First-principles data

We ran HISS on a neutral Ti vacancy (next to 1 F and 5 O) in Pb2Ti4O9F2 (space group C2/m) (34-atom cell) (remark: doubtful) and found that its calculated maximum bandgap in the neighbourhood of the Fermi energy is 1.227 eV. Experimentally, undoped Pb2Ti4O9F2 (C2/m) has an optical gap of 3.0 eV (at an unstated temperature, by diffuse reflectance spectroscopy).
We ran PBEsol on the tetragonal GdMn2Si2 (100) surface (space group I4/mmm, no. 139) (7.7 Å thin film) and found that its work function is 4.08 eV.
We ran MACE-MPA-0 (machine-learned potential) on CsRbCd2As2 (space group P4mm) and found that its elastic stiffness coefficient c44 is 9.06 GPa, its VRH Poisson's ratio is 0.251, its vL (polycrystal) is 2.489 km/s, its transverse sound velocity vt of the polycrystalline aggregate is 1.435 km/s and its Debye characteristic temperature from elastic data is 148.0 K.
We ran HSE06 on the tetragonal BeZn3Te4 (100) surface (space group I-42m, no. 121) (8.9 Å thin film) and found that its IP is 5.91 eV.
When the tetragonal ScRu2P2 (100) surface (space group I4/mmm, no. 139) (6.0 Å thin film) is calculated with r²SCAN, the average nearest-neighbor distance is 2.397 angstrom, the z_max − z_min of the slab's atomic positions is 4.187 angstrom and the shortest interatomic distance d_min is 2.238 angstrom.
We ran HSE06 on Sn substituting for V in corundum-type V2O3 (space group R-3c) (1 in 16) and found that its energy of substitution is 4.17 eV.
When tetragonal CsCdAs (space group P4/nmm, no. 129) is calculated with PBEsol, the ΔEf is -0.43 eV/atom.
We ran r²SCAN on the point defect W_Mo (next to 3 Mo, 1 Ti and 12 V) in trigonal TiV8Mo3 (space group P3m1, no. 156) (1-in-9 replacement) and found that its N(E) within ~0.4 eV of EF is 0.718 states/eV per atom.
We ran r²SCAN+rVV10 on the trigonal Ba2SrSb2 (10-11) surface (space group P-3m1, no. 164) (12.3 Å thin film) and found that its IP is 2.81 eV.
When a (110) slab of CrMnAl2 (film thickness ~10 Å) is calculated with PBEsol, the work function is 4.58 eV.
When the tetragonal BaPdSi3 (100) surface (space group I4mm, no. 107) (8.7 Å thin film) is calculated with MS-PBEl (remark: doubtful: it includes the strain energy of another functional's geometry), the surface energy σ is 0.72 J m-2.
We ran vdW-DF3-opt2 on Hf5CuZn4 (space group P4/mmm) and found that its calculated energy gap is 0.00 eV.
We ran PBEsol on the orthorhombic SrNi2ZnF8 (100) surface (space group Cmmm, no. 65) (10.2 Å thin film) and found that its IP is 6.59 eV.
When the monoclinic rubidium tin trichloride (100) surface (space group P2_1/m, no. 11) (11.0 Å thin film) is calculated with PBEsol, the surface energy σ is 0.13 J m-2.
We ran PET-MAD-S 1.6 (machine-learned potential) on Br substituting for Te in Ag2ZnGeTe4 (space group I-42m) (1 in 16) and found that its energy of substitution is -0.41 eV.
We ran vdW-DF3-opt2 on the (11-20) surface of GaAl4AsSb4 (space group R3m) (6.4 Å film) and found that its electron affinity is 4.94 eV.
When the monoclinic ordered ZnSe0.5Te0.5 (010) surface (space group Cm, no. 8) (4.1 Å thin film) is calculated with LDA, the electron affinity is 3.25 eV.
We ran TASK on corundum-type titanium(III) oxide (space group R-3c, no. 167) and found that its N(E) within ~0.2 eV of EF is 0.354 states/eV per atom.
When hexagonal TiVInC (space group P6_3mc, no. 186) is calculated with PBEsol, the N(E) within ~0.2 eV of EF is 0.608 states/eV per atom, the Hill shear modulus is 94.66 GPa, the Young's modulus E in the Hill approximation is 232.2 GPa, the elastic stiffness coefficient c11 is 252.1 GPa, the elastic stiffness coefficient c12 is 49.94 GPa and the elastic stiffness coefficient c13 is 104.3 GPa.
When the rhombohedral Ir2Pd3 (10-11) surface (space group R-3m, no. 166) (4.7 Å thin film) is calculated with HSE06, the work function is 5.16 eV.
When the neutral point defect Va_Co in tetragonal Ta2Ru5Co (space group P4/mmm, no. 123) (cell size N_atoms = 32) is calculated with r²SCAN+rVV10, the N(E) within ~0.4 eV of EF is 1.084 states/eV per atom.
When cubic Cr4AgZnS8 (space group F-43m, no. 216) is calculated with PBEsol+DMFT, the largest screened d-shell local moment in the paramagnetic phase is 2.982 μB and the largest equal-time local magnetic moment of any d shell is 3.234 μB.
When tetragonal Fe2CoAl4 (space group I4/mmm, no. 139) is calculated with r²SCAN, the cell parameter a is 5.623 angstrom and the c lattice constant is 5.673 angstrom.
When the point defect Bi_Se (site 1 of 3) in monoclinic ordered W0.25Mo0.75Se1.5Te0.5 (space group Cm, no. 8) (1-in-12 replacement) is calculated with PBEsol (remark: doubtful: it includes the strain energy of another functional's geometry), the energy of substitution is 2.16 eV.